First-principles data

According to DFT (r2SCAN), NbWS4 in P-6m2 has a DOS within ~0.2 eV of EF of 0.422 states/eV per atom.
At the DFT (PBEsol) level, Au2O3F in #166 shows an atomic volume of 15.8 Å^3/atom.
According to DFT-LDA, wurtzite gallium arsenide has a single-crystal elastic constant C33 of 164.9 GPa, a single-crystal elastic constant C44 of 36.61 GPa, a polycrystalline Poisson's ratio ν (Hill average) of 0.246, a hardness (Vickers, empirical estimate) of 6.840 GPa, a longitudinal sound speed in the polycrystalline material of 4.963 km s⁻¹ and a transverse wave speed cT in a polycrystalline solid of 2.879 km s⁻¹. When GaAs (F-43m) is measured, the Poisson's ratio is 0.24, the Vickers hardness is 6.8 GPa (load 0.5 N, 295 K), the longitudinal speed of sound is 5.24 km/s and the transverse speed of sound is 3.35 km/s (300 K).
At the DFT (PBE) level, W2TaO8 in #38 (uniaxially strained by +0.8% along [010]) shows a calculated E_gap of 0.00 eV.